GGA-PBE gives ordered Hf0.75Zr0.25N [Cmmm] (remark: doubtful: it includes the strain energy of another functional's geometry) an E_form of -1.88 eV/atom. r²SCAN predicts that VCo2AlO6 [R3] (remark: doubtful: it includes the strain energy of another functional's geometry) has an E_form of -2.14 eV/atom. PET-OMat-S (machine-learned potential) predicts that Zn2Ge [Fm-3m] has an E_form of 0.08 eV/atom. SevenNet-l3i5 (machine-learned potential) predicts that ZrW2TaSi4 [Pm] has an E_form of -0.35 eV/atom. GGA-PBE predicts that InCuO [P4322] (remark: doubtful: it includes the strain energy of another functional's geometry) has an E_form of -0.43 eV/atom. SCAN predicts that CsHgMoS4 [F-43m] (remark: doubtful: it includes the strain energy of another functional's geometry) has an E_form of -0.41 eV/atom. GGA-PBE predicts that SnGe4Si [P3m1] has an E_form of 0.06 eV/atom. GGA-PBEsol gives ordered SrZr0.5Ti0.5O3 [Fm-3m] an E_form of -3.29 eV/atom. GGA-PBE gives CsCl-type TiCu (initialized in the CsCl-type phase) an E_form of -0.06 eV/atom. Experiment gives TiCu (P4/nmm) a formation enthalpy of -22.25 kJ/mol (calorimetry). GGA-PBEsol gives NbWIr2O8 [Pm] an E_form of -1.58 eV/atom. AM05 predicts that Sr2TiNbO6 [P4/mmm] (remark: doubtful: it includes the strain energy of another functional's geometry) has an E_form of -3.23 eV/atom. PET-OMat-S (machine-learned potential) predicts that AuCo4GaS8 [F-43m] has an E_form of -0.44 eV/atom. PET-OMAD-S+D3(BJ) (machine-learned potential) gives CsKTe [F-43m] an E_form of -0.99 eV/atom. GGA-PBEsol gives InBN2 [Cm] an E_form of -0.03 eV/atom. GGA-PBEsol predicts that Li6SiWS8 [P-42m] has an E_form of -0.96 eV/atom. r²SCAN gives ordered Zn1.5Mg1.5N2 [P2/m] an E_form of -0.44 eV/atom.